DFT results

WC gives Ca1 Co1 Ga1 La1 (F4̄3m, no. 216) (remark: not the ground state) a magnetization M of 0.25 Bohr magnetons per atom.

AK13 predicts that Ba1 Mn1 O1 S1 (P2₁/m, no. 11) ((010)-plane biaxial strain: +2%) has a magnetization M of 0.00 Bohr magnetons per atom.

DFT (r2SCAN) gives LiMgPdSn-type CrFeCoGa (remark: doubtful: the cells may be in different spin or electronic states, so their differences needn't come from the stated change) a magnetization M of 1.90 Bohr magnetons per atom. As measured, CrFeCoGa (F-43m) has a saturation moment per atom of 0.5175 μB (cubic quaternary Heusler, LiMgPdSn type, 8 K, magnetisation isotherm).

DFT (PBEsol) predicts that Ti4WCu3 (P4/mmm) (remark: doubtful) has a magnetization M of 0.23 Bohr magnetons per atom.

WC gives Au3 Ru1 (P6̄m2, no. 187) a magnetization M of 0.26 Bohr magnetons per atom.

DFT (r2SCAN) predicts that Cu3 Ni1 (I4/mmm, no. 139) (in the unit cell of Cu₃Al) has a magnetization M of 0.00 Bohr magnetons per atom.

MS-PBEl predicts that CaIrRhO6 (P312) (on the lattice of BaIrRhO6) has a magnetization M of 0.23 Bohr magnetons per atom.

optB86b-vdW gives Hf2Mn3Fe (R-3m) (+2% uniaxial strain along [0001]) a magnetization M of 0.50 Bohr magnetons per atom.

PBEsol+SOC predicts that Fe1 Ir2 Ni1 (I4̄m2, no. 119) has a magnetization M of 0.73 Bohr magnetons per atom.

HISS gives Ag2CoSnS4 (I-42m) (+1.6% biaxial strain in the (100) plane, other dimensions held) a magnetization M of 0.00 Bohr magnetons per atom.

DFT (PBEsol) predicts that Ga2 In2 N5 Ti1 (R3m, no. 160) (in the unit cell of In₂Ga₂AlN₅) has a magnetization M of 0.06 Bohr magnetons per atom.

DFT (LDA) gives Co1 Ga1 Ni2 (F4̄3m, no. 216) a magnetization M of 0.38 Bohr magnetons per atom.

LDA+U+SOC predicts that Eu1 I1 O4 P2 (P4/mmm, no. 123) has a magnetization M of 0.78 Bohr magnetons per atom.

DFT (PBEsol) predicts that Pt3Ni2In (P4/mmm) has a magnetization M of 0.28 Bohr magnetons per atom.

DFT (r2SCAN) predicts that AgErTe2 (R-3m) (remark: doubtful: the cell isn't fully relaxed) has a magnetization M of 0.74 Bohr magnetons per atom.

DFT (r2SCAN) predicts that Au1 Cu2 Ni1 (R3m, no. 160) (remark: doubtful) has a magnetization M of 0.14 Bohr magnetons per atom.

mBJ predicts that Cr1 F6 Rb1 (R3̄, no. 148) (-3.6% equibiaxial strain in (0001), other strain components zero) has a magnetization M of 0.12 Bohr magnetons per atom.

DFT (PBEsol) predicts that Mg2ZnCu2O5 (Imm2) has a magnetization M of 0.20 Bohr magnetons per atom.

PBEsol+SOC gives D022-Mn₃Ga (under uniaxial strain of -2% in the [001] direction) a magnetization M of 0.44 Bohr magnetons per atom. Experimentally, unstrained Mn3Ga (D022, I4/mmm) has a saturation moment per atom of 0.26 μB.

hybrid DFT (HSE06) gives Mg2 N4 Ta1 V1 (P2/m, no. 10) (in the unit cell of Mg₂TiTaN₄) a magnetization M of 0.25 Bohr magnetons per atom.

r²SCAN+SOC gives SrRuO3 (I4/mcm) a magnetization M of 0.40 Bohr magnetons per atom. Measurements on SrRuO3 (orthorhombic perovskite, Pnma) find a saturation moment per atom of 0.32 μB (single crystal, magnetization).

HSE12 gives CuCrSe2 (R3m) (at 10 GPa) a magnetization M of 0.75 Bohr magnetons per atom.

rVV10 predicts that Ca2 I6 Mn1 (P3̄1m, no. 162) has a magnetization M of 0.56 Bohr magnetons per atom.

DFT (r2SCAN) predicts that VZn3 (P63/mmc) has a magnetization M of 0.30 Bohr magnetons per atom.